Computed values

Crystal	Space group	System	Functional	Lattice constant c [Å]	Density [g/cm³]	Mean distance to the nearest neighbour [Å]	Shortest distance from K to its first shell of neighbours [Å]	Longest distance from K to its first shell of neighbours [Å]	Strain normal to the (100) plane [%]	measured
tetragonal KAuSe2	P4/mbm	(100) in-plane biaxial strain of -3%	r²SCAN	3.583	6.058	2.708	3.399	3.995	2.741	unstrained KAuSe2 (P4/mbm): a = 7.699, c = 3.665 Å (diffraction)